Formula, Symmetry, Case, Theory, Remark, Result, lab value
hexagonal perovskite caesium magnesium chloride, -, "(11-20) slab, film 7.4 angstroms in thickness", HSE06@PBE, -, calculated smallest direct gap 6.017 eV, bulk CsMgCl3 (P63/mmc): band gap 8.5 eV
cubic dipotassium monosulfide, Fm-3m, "sulfur-site bismuth, substituted fraction x = 1/8", DFT (PBEsol), -, net spin moment of the cell 1.001 μB; largest spin moment on one atom 0.473 μB, -
α-germanium(II) selenide, -, "two-dimensional (2D) nanosheet, 2-layer-thick film", rVV10, -, hole mass (harmonic mean over directions) 0.276 m_e, -
trigonal Mg2CdZnTe4, P3m1, "cadmium-site antimony, substituted fraction x = 1/4", WC, doubtful: it includes the strain energy of another functional's geometry, substitution energy 2.2 eV, -
triclinic zinc metasilicate, P-1, "neutral oxygen vacancy defect (site 2 of 3), periodic cell with 30 atoms", DFT (PBEsol), -, calculated widest gap near the Fermi level 3.215 eV; calculated gap between filled and empty levels 3.215 eV, -
monoclinic ordered Hf0.6Ti0.4N, C2/m, -, PET-MAD-S 1.6 (machine-learned potential), -, shear modulus (Hill average) 139.4 GPa; Young's modulus (Hill average) 347.5 GPa; Poisson's ratio (Hill average) 0.247; longitudinal speed of sound in a polycrystal 6.222 km/s; transverse speed of sound in a polycrystal 3.607 km/s; elastic Debye temperature 538.0 K, -
cubic BaCaSn2O6, Fm-3m, -, rigid-ion Morse (force field), -, volume 14 Å³/atom, -
RuIr6, C2/m, "(100) surface, 8.5 Å film", DFT (PBE), -, density of states within about 0.2 eV of the Fermi level 1.205 states/eV per atom, -
orthorhombic KFeCl3, Pnma, -, DFT-LDA, -, largest spin moment on one atom 3.465 μB, "ordered moment 4.1 μB (for Fe, 4.2 K, neutron powder diffraction)"
2H-stannic sulfide, -, "two-dimensional (2D) nanosheet, 3-layer-thick film", PBEsol+SOC, -, calculated band gap 1.4 eV, SnS2 (P-3m1): band gap 2.27 eV (monolayer)
orthorhombic ordered Hf0.5Zr0.5O2, Cmmm, "(010) slab, film 10.4 angstroms in thickness", DFT (PBE), -, mean distance to the nearest neighbour 2.036 Å; distance between the film's outermost nuclei 9.497 Å; shortest distance between two atoms 1.978 Å, -
InGa2Al3As4P2, P1, -, DFT (PBEsol), -, density 4.251 g/cm³; mean distance to the nearest neighbour 2.410 Å; lattice constant a 6.919 Å; lattice constant b 6.939 Å; lattice constant c 6.940 Å; mean distance from P to its 4 nearest neighbours 2.398 Å, -
diamond cubic Si, Fd-3m, "(001) surface, 4.1 Å film, hydrogen-capped", SCAN, -, ionization potential 5.9 eV, -
K2GeF6, P-3, "neutral F vacancy, 27-atom cell", HSE03, -, calculated widest gap near the Fermi level 4.152 eV; calculated gap between filled and empty levels 2.118 eV; net spin moment of the cell 1 μB; largest spin moment on one atom 0.355 μB, -
monoclinic TiSn2S6, C2/m, -, PBE+D3(BJ), -, volume 21 Å³/atom, -
alpha-quartz silicon(IV) oxide, P3221, "(0001) slab, film 7.4 angstroms in thickness", PBE+D3, -, electron affinity 5.0 eV, "SiO2 (amorphous): electron affinity 0.9 eV (300 K, approximate)"